DFT results

Cu3Li3P2S8 (P1) by PBEsol => calculated minimum direct band gap 1.800 eV
GeH3Cl (Cmc21), on the lattice of SiH3Cl by DD-RSH-CAM => calculated minimum direct band gap 8.448 eV
C18H14O2Se2 (P-1) by HSE06+D3 => calculated minimum direct band gap 1.700 eV, hole effective mass mh* harmonically averaged over directions 1.664 mₑ
BaLi4Sb2 (R-3m), +2.25% shear strain between [0001] and [11-20] by HSE06 => calculated minimum direct band gap 1.662 eV, median photon energy hν for optical transitions 3.901 eV
Al4PbBaSe4Te4 (C222) by HSE06 => calculated minimum direct band gap 2.792 eV
sodium vanadium nitride NaVN2 (Fd-3m) by r2SCAN => calculated minimum direct band gap 0.813 eV
Ga2In4P5As (P3m1) by GW (G0W0 from HSE06) => calculated minimum direct band gap 1.149 eV
C10H6B2F4N4 (C2/m), at p = 4 GPa by GW (G0W0 from r2SCAN) => calculated minimum direct band gap 6.340 eV
Al5InAs3P3 (P3m1), -0.75% [11-20] uniaxial strain by B3LYP => calculated minimum direct band gap 2.415 eV
CuLu3GeS7 (P6_3), at p = 7.5 GPa by HSE06 => calculated minimum direct band gap 2.796 eV
Sn2Pb3Se2Te3 (C2/m) by HSE06 => calculated minimum direct band gap 0.491 eV, hole effective mass mh* harmonically averaged over directions 0.094 mₑ
CdI2-type nickel(IV) oxide, applied [11-20]–[1-100] shear of +2.25% by HSE06+D3 => calculated minimum direct band gap 2.806 eV, strain energy Es 2.523 meV per atom, shear stress 3.541 GPa
lanthanum indium bismuth telluride LaIn2BiTe4 (P2/m) by HSE06 (remark: doubtful: the gap is so narrow that the bands may be crossed or inverted) => calculated minimum direct band gap 0.848 eV
Ga2CdS2Se2 (P1), with the lattice vectors of MnGa2S2Se2 by evGW0@r2SCAN => calculated minimum direct band gap 3.231 eV
hafnium disulphide (HfS2) (R-3m) by vdW-DF3-opt1 => calculated minimum direct band gap 1.841 eV
WS2 (P-6m2), at 1 GPa by HSE06+D3 => calculated minimum direct band gap 2.386 eV; vs experiment: WS2 (P63/mmc): smallest direct gap = 1.97 eV (roughly, as the A exciton's energy, at an unstated temperature, by spectroscopic ellipsometry, on exfoliated multilayer flakes)